Simulation summary

zinc iridium fluoride (ZnIrF6) (space group R-3, rhombohedral) by r²SCAN and HSE06 => static relative permittivity 5.6
Mn2Ca3Si4O14 (space group C2/c, monoclinic) by r²SCAN+U => maximum phonon frequency 1081 1/cm, frequency of the uppermost LO branch as q → 0 1076 1/cm, phonon band centre 452 1/cm, θ_D (from mean phonon frequency) 868 K, largest gap in the phonon spectrum 125 1/cm, vibrational energy at 0 K 84.1 meV per atom
Ca2CuZn2As3 (space group P63/mmc), at 300 K by DFT (r2SCAN) => κ_lat 3.8 W/(m·K), phonon thermal conductivity of the isotopically pure crystal 3.9 W/(m·K), lattice contribution to the thermal conductivity with 100 nm grains 2.6 W/(m·K), lattice thermal diffusivity 2.0 mm²/s, ρc_v 1.93 MJ/(m³ K), heat-capacity-weighted anharmonic linewidth-to-frequency ratio in percent 1.7
majindeite (Mo3Mg2O8) by r²SCAN+U => second-order elastic constant C11 359 GPa, second-order elastic constant C12 134 GPa, second-order elastic constant C13 104 GPa, second-order elastic constant C33 245 GPa, second-order elastic constant C44 60.6 GPa
Ti3ZrSb2P2 (space group P3m1, trigonal) by DFT (r2SCAN) => ρ_a(300 K) 36 μΩ-cm, c-axis resistivity at 300 K 40 μΩ-cm
Zn2(HPO3)2·5H2O (space group P-1), electrons by HSE06+SOC => thermoelectric power at 300 K and a carrier density of 1e+18 cm⁻³ -497 μV/K, thermoelectric power at 300 K and a carrier density of 1e+19 cm⁻³ -301 μV/K, thermoelectric power at 300 K and a carrier density of 1e+20 cm⁻³ -127 μV/K, thermoelectric power at 300 K and a carrier density of 1e+21 cm⁻³ -31 μV/K
WSb2O6 (space group P-1, triclinic), p-type carriers by r²SCAN+SOC => thermoelectric power at 600 K and a carrier density of 1e+18 cm⁻³ 704 μV/K, thermoelectric power at 600 K and a carrier density of 1e+19 cm⁻³ 506 μV/K, thermoelectric power at 600 K and a carrier density of 1e+20 cm⁻³ 310 μV/K, thermoelectric power at 600 K and a carrier density of 1e+21 cm⁻³ 125 μV/K
AuSbF6 (space group Fm-3m, cubic) by r²SCAN+SOC (remark: The undoped crystal's own electrons and holes change the coefficient by 10 μV/K or more up to 10²⁰ per cm³ at 600 K and up to 10²⁰ at 900 K, and the second set's often at heavier doping and lower temperature too. Those values, of which some even have their sign reversed, hang on the gap, and on giving electrons and holes the same relaxation time. r2SCAN usually makes a gap too narrow. HSE06 gives these bands a gap of 1.70 eV) => relaxation-time-normalized electrical conductivity of the undoped crystal at 300 K 0.0012 ×10¹⁸ per Ω m s, relaxation-time-normalized electrical conductivity of the undoped crystal at 600 K 0.22 ×10¹⁸ per Ω m s, relaxation-time-normalized electrical conductivity of the undoped crystal at 900 K 1.4 ×10¹⁸ per Ω m s
calcium aluminum selenide (Ca2Al2Se5) (space group P-3m1, trigonal) by r²SCAN+rVV10 => c_V(298 K) 0.392 kJ/(kg K)
Er3NiGaS7 (space group P63), at 300 K by DFT (r2SCAN) => 50% thermal conductivity accumulation frequency 35 1/cm, 90% thermal conductivity accumulation frequency 86 1/cm
samarium iron borate (space group R32, rhombohedral) by r²SCAN+U and HSE06 (remark: signs depend on the cell's orientation) => piezoelectric strain constant d11 -10.8 pC/N, piezoelectric strain constant d14 19.4 pC/N
SnSrOSe (space group Pnma, orthorhombic) by r²SCAN+rVV10 and r²SCAN => centre of the most intense infrared absorption band 552 1/cm, intensity of the strongest IR band 531 km/mol, IR intensity summed over all modes 1814 km/mol, maximum polar LO phonon wavenumber 597 1/cm
zinc tin diarsenide (space group R3m, rhombohedral) by r²SCAN+rVV10 => average frequency weighted by the Zn partial VDOS 147 1/cm, average frequency weighted by the Sn partial VDOS 133 1/cm, average frequency weighted by the As partial VDOS 169 1/cm
orthorhombic Sr2Ge (space group Pnma) by DFT (r2SCAN) => vibrational free energy at 50 K 18 meV per atom, vibrational free energy at 100 K 11 meV per atom, vibrational free energy at 200 K -18 meV per atom, vibrational free energy at 298 K -59 meV per atom, vibrational free energy at 600 K -229 meV per atom, vibrational free energy at 1000 K -514 meV per atom
tellurantimony (diantimony tritelluride) by r²SCAN+rVV10 => phonon band centre 89 1/cm, θ_D (from mean phonon frequency) 170 K, largest gap in the phonon spectrum 0 1/cm, vibrational energy at 0 K 16.5 meV per atom, c_V(298 K) 0.196 kJ/(kg K) [experimental value: Debye temperature 160 K]
titanium sulfide (Ti2S) (space group Pnnm, orthorhombic), evaluated at temperature T = 300 K by DFT (r2SCAN) (remark: metallic, and in good metals electrons carry most of the heat; the lattice part leaves out scattering by electrons, so may be too high) => electronic thermal conductivity at 300 K from the Wiedemann–Franz law (PBEsol) 8.7 W/(m·K), κ_L ∥ a (within one 100 nm grain) 5.2 W/(m·K), lattice thermal conductivity along the b axis within a single 100 nm grain 5.0 W/(m·K), grain-interior phonon thermal conductivity parallel to c at 100 nm grain size 12 W/(m·K)
MnScO3 (space group P63cm) by r²SCAN+U => spontaneous polarization 10.5 μC/cm², barrier height for polarisation switching, upper bound 38.5 meV per atom
SiBiP (space group P3m1, trigonal) by r²SCAN+rVV10 (remark: has imaginary modes) => min. phonon freq. (imag. as negative) -40 1/cm, maximum phonon frequency 493 1/cm
lithium calcium osmium oxide (LiCa3OsO6) (space group R-3c, rhombohedral) by DFT (r2SCAN) => closest Os–O contact distance 1.96 angstrom, closest Li–O contact distance 2.22 angstrom, closest Ca–O contact distance 2.31 angstrom
Ag3SF (space group R3, rhombohedral) by DFT (r2SCAN) => largest component of the Pockels tensor 4.64 pm/V, maximum electro-optic figure of merit n³r 76.9 pm/V, maximum electro-optic figure of merit n³r/ε (ε along the field) 7.31 pm/V
calcium bismuth arsenide (Ca3BiAs) (space group Pmmn, orthorhombic), p-type carriers by r²SCAN+SOC (remark: The undoped crystal's own electrons and holes change the coefficient by 10 μV/K or more up to 10¹⁹ per cm³ at 900 K, and the second set's often at heavier doping and lower temperature too. Those values, of which some even have their sign reversed, hang on the gap, and on giving electrons and holes the same relaxation time. r2SCAN usually makes a gap too narrow. HSE06 gives these bands a gap of 0.90 eV) => thermoelectric power at 300 K and a carrier density of 1e+18 cm⁻³ 496 μV/K, thermoelectric power at 300 K and a carrier density of 1e+19 cm⁻³ 300 μV/K, thermoelectric power at 300 K and a carrier density of 1e+20 cm⁻³ 118 μV/K, thermoelectric power at 300 K and a carrier density of 1e+21 cm⁻³ 32 μV/K
Ba2Fe3O8 (space group P-1), at 600 K by r²SCAN+U => median velocity of phonons carrying heat along the worst-conducting direction 1.8 km s⁻¹, median lifetime of heat-carrying phonons along the direction of lowest thermal conductivity 4.2 ps
Rh-Zn-In compound Rh2ZnIn (space group P4/mmm, tetragonal) by DFT (r2SCAN) => unscreened plasma energy ħω_pl 5.4 eV, root-mean-square Fermi velocity 0.73 ×10⁶ m/s, electronic density of states N(E_F) for both spin directions 0.32 per eV per atom, electron-phonon coupling strength 0.09, electron-phonon coupling parameter for transport 0.10, phonon energy ħω where cumulative λ_tr(ω) reaches λ_tr/2 16 meV
FeNi2SbO6 (space group R3, rhombohedral), evaluated at temperature T = 300 K by r²SCAN+U => 50% quantile of the κ_L-weighted phonon frequency distribution for a 100 nm grain size 105 1/cm, 90% quantile of the κ_L-weighted phonon frequency distribution for a 100 nm grain size 226 1/cm